DFT results

According to HSE06+D3(BJ), Ga2S5 (space group C2/m) has a volume of 20.3 Å³ per atom.
According to PET-OMat-S+D3(BJ) (machine-learned potential), hafnium trisulphide (HfS3) (space group P21/m) (under uniaxial strain of +3% in the [100] direction) has a volume of 20.2 Å³ per atom.
At the mBEEF level, BiZn3Sr3As2H3 (space group R3) (under an applied pressure of 10 GPa) shows a volume of 17.3 Å³ per atom.
According to r²SCAN+D3(BJ), Mg2HgSn (space group Fm-3m) has a volume of 21.9 Å³ per atom.
At the r²SCAN level, Cs2MoOF5 (space group I4mm) (remark: doubtful: two programs disagree under PBEsol) shows a volume of 21.1 Å³ per atom.
At the HSE level, CoCsS2 (space group Immm) (under uniaxial strain of -3.6% in the [001] direction) shows a volume of 29.9 Å³ per atom.
At the GGA-PBEsol level, LiYCaS3 (space group C2/m) shows a volume of 20.5 Å³ per atom.
At the r²SCAN level, fluorite-type SrCl2 (space group Fm-3m) (+2.4% biaxial strain in the (111) plane) shows a volume of 29.1 Å³ per atom. When unstrained SrCl2 (Fm-3m) is measured, the volume is 28.23 Å³/atom (diffraction).
At the PET-MAD-S 1.6 (machine-learned potential) level, Pd2B (space group Pnnm) shows a volume of 12.7 Å³ per atom. Measurements on Pd2B (Pnnm) find a volume of 12.47 Å³/atom (diffraction).
At the r²SCAN level, Hg2SeTe (space group P3m1) shows a volume of 32.5 Å³ per atom.
According to GGA-PBEsol, BaVNiSb2 (space group I-4m2) has a volume of 24.0 Å³ per atom.
According to GGA-PBEsol, VSi5C6 (space group P3m1) has a volume of 10.5 Å³ per atom.
At the r²SCAN level, NbRuGe (space group P-6m2) shows a volume of 15.3 Å³ per atom.
According to HSE, SnSiO4 (space group I-4) (at 7.5 GPa) has a volume of 13.2 Å³ per atom.
At the r²SCAN+D3(BJ) level, Zn2Pd3Ti (space group P4/mmm) shows a volume of 14.1 Å³ per atom.
According to HISS, AuSrSi2P3 (space group P21/m) has a volume of 22.3 Å³ per atom.
According to MS2, Cd2Y (space group P6/mmm) has a volume of 23.7 Å³ per atom. As measured, Cd2Y (P-3m1) has a volume of 24.09 Å³/atom (diffraction).
At the r²SCAN level, Ir2Ru2EuBaGe4 (space group C222) shows a volume of 19.6 Å³ per atom.
According to HSE, AuAlF6 (space group R-3) has a volume of 13.0 Å³ per atom.
At the CHGNet 0.3.0 (machine-learned potential) level, Li3Te (space group Pm-3m) shows a volume of 19.4 Å³ per atom.
At the PET-OMAD-S (machine-learned potential) level, zirconium(IV) sulfide (ZrS2) (space group C2/m) shows a volume of 22.1 Å³ per atom.
According to HSEsol+SOC, IrNiCu4 (space group P4/mmm) has a volume of 11.7 Å³ per atom.
According to MACE-MPA-0 (machine-learned potential), Ti3AuAl2 (space group P4/mmm) has a volume of 16.5 Å³ per atom.
According to optB88-vdW, molybdenum(IV) oxide (MoO2) (space group Fm-3m) has a volume of 10.1 Å³ per atom. As measured, MoO2 (P21/c) has a volume of 10.96 Å³/atom (diffraction).
At the DFT-LDA level, SrCaAg2Au2Si4 (space group C222) shows a volume of 18.5 Å³ per atom.
According to GGA-PBEsol, MnAs2 (space group Pnnm) has a volume of 15.3 Å³ per atom.
According to r²SCAN, Hf2CSe (space group R3m) has a volume of 15.8 Å³ per atom.
According to AM05, SnIn4 (space group C2/m) (-0.75% (001) biaxial strain) has a volume of 25.6 Å³ per atom.
According to r²SCAN, Li2HgSnSSe3 (space group Cm) has a volume of 25.3 Å³ per atom.
According to r²SCAN+D3(BJ), GaInS3 (space group Cmc21) (+1.5% (010) biaxial strain) has a volume of 22.7 Å³ per atom.
According to GGA-PBEsol, TiHf4Sc (space group Amm2) (+2.4% (100) biaxial strain) has a volume of 21.6 Å³ per atom.
According to r²SCAN, AgPt2Pd2Eu (space group Imm2) has a volume of 18.1 Å³ per atom.